Simulation summary

Calculations on a two-dimensional crystal of SnPtS3Se (+3% uniaxial strain along a shortest lattice vector) with DFT (PBEsol) (remark: doubtful) yield an ionization energy of 6.30 eV. Calculations on hexagonal Li3Sb (on the lattice of Li3Bi) with HSE06@PBE yield a calculated Eg^dir of 2.318 eV. Experiment gives Li3Sb (Fm-3m) a smallest direct gap of 3.1 eV (film, optical). Calculations on Na2GeWSe6 (space group R3) with DFT (PBEsol) yield a formation enthalpy of -0.43 eV/atom. Calculations on zinc-blende ZnS (-0.5% uniaxial strain along [110]) with HSE06@PBE yield a calculated Eg^dir of 3.143 eV. As measured, unstrained ZnS (sphalerite, F-43m) has a band gap of 3.54 eV (298 K). Calculations on ZrTaNb2N4 (space group P-6m2) (+3% uniaxial strain along [0001]) with DFT (r2SCAN) yield an electronic density of states near the Fermi level (within about 0.2 eV) of 0.219 states/eV per atom, an E(ε) − E(0) of 17.08 meV per atom and a uniaxial stress σ (positive in tension) of 16.76 GPa. With PET-OMat-S (machine-learned potential), we obtain for Hf4ZrCN4 (space group R3m) (+1.2% uniaxial strain along [1-100]) an E(ε) − E(0) of 1.778 meV per atom and a uniaxial stress σ (positive in tension) of 3.986 GPa. Calculations on ordered In0.25Ga0.75Se (space group Cm) (-0.8% biaxial strain in the (100) plane) with r2SCAN+D3(BJ) yield a hole effective mass (harmonic mean over directions) of 0.303 mₑ, an E(ε) − E(0) of 1.212 meV per atom and an average of the two in-plane principal stresses (tension taken as positive) of -0.904 GPa. Calculations on ordered Sn0.5Ge0.25Si0.25 (space group R3m) with DFT (PBE) yield a cell volume per atom of 29.0 Å³ per atom. Calculations on ordered Na0.5Li0.5AgIn2S4 (space group C2) (+4.5% biaxial strain in the (001) plane, other dimensions held) with HSE06@PBE yield a calculated Eg of 2.02 eV. Calculations on K5NaSe3 (space group P-62m) with DFT (PBEsol) yield a formation enthalpy of -0.91 eV/atom. With GLLB-SC, we obtain for Mg6CdZnO8 (space group P4/mmm) an electron effective mass m* of 0.32 mₑ. Calculations on Zr2As3PS12 (space group Pm) (+0.75% shear strain between [001] and [010]) with r2SCAN+D3(BJ) (remark: without LO-TO splitting) yield a highest Γ-point phonon frequency of 631 1/cm. Calculations on Zr6NiTe2 (space group P-62m) with DFT (PBEsol) yield a cell volume per atom of 20.5 Å³ per atom. Calculations on NaGa4 (space group I4/mmm) (-2.4% biaxial strain in the (001) plane) with DFT (LDA) yield an electronic density of states near the Fermi level (within about 0.2 eV) of 0.201 states/eV per atom. With DFT (PBE), we obtain for VSn2S2Se4 (space group C2/m) (remark: doubtful: it includes the strain energy of another functional's geometry) a formation enthalpy of -0.39 eV/atom. With rigid-ion Morse (force field), we obtain for Ba2CaTi3O9 (space group P4/mmm) (+1% biaxial strain in the (001) plane) a cell volume per atom of 12.5 Å³ per atom. With PBEsol+D3(BJ)+SOC, we obtain for ordered CuIn0.5Ga0.5S2 (space group I-4) (-1.5% biaxial strain in the (001) plane) (remark: doubtful: the gap is so narrow that the bands may be inverted) a hole effective mass (harmonic mean over directions) of 0.196 mₑ. With DFT (PBE), we obtain for Pd an elastic stiffness c44 of 63.81 GPa, a ν_VRH of 0.381, a polycrystalline P-wave velocity of 4.426 km/s, a shear sound speed (polycrystalline) of 1.938 km/s and a Debye temperature derived from elastic moduli of 262.5 K. Measurements on Pd (Fm-3m) find a C44 of 71.7 GPa (fcc, 298 K), a Poisson's ratio of 0.39 (fcc, 298 K, annealed), a longitudinal speed of sound of 4.372 km/s (polycrystal, 293 K), a transverse speed of sound of 1900 m/s (fcc) and a Debye temperature of 275 K. Calculations on HfNbTi2O8 (space group P-4m2) with SevenNet-l3i5 (machine-learned potential) yield a formation enthalpy of -2.88 eV/atom. With WC, we obtain for LuYAl2O6 (space group P4/mmm) (at 4 GPa) a hole effective mass (harmonic mean over directions) of 0.727 mₑ. Calculations on BiPb2TaO6 (space group P4/mmm) (at 12 GPa) with DFT (PBE) yield a calculated Eg of 0.00 eV. With SevenNet-0 (machine-learned potential), we obtain for ZnSiO3 (space group Ibam) a formation enthalpy of -2.28 eV/atom. As measured, ZnSiO3 (phase not stated) has a formation enthalpy of -1263 kJ/mol (298 K). With GW (G0W0 from PBE), we obtain for rhombohedral double perovskite Ba2BiTaO6 (-3% biaxial strain in the (0001) plane) a calculated Eg^dir of 3.505 eV. As measured, Ba2BiTaO6 (R-3) has a band gap of 3.2 eV (film, 40 nm, optical absorption). With rev-vdW-DF2, we obtain for TiPtS2Se2 (space group P3m1) (on the lattice of SnPtS2Se2) an average nearest-neighbor distance ⟨dNN⟩ of 2.503 Å and a ⟨dNN⟩ (Ti site, 6-fold coordination) of 2.557 Å.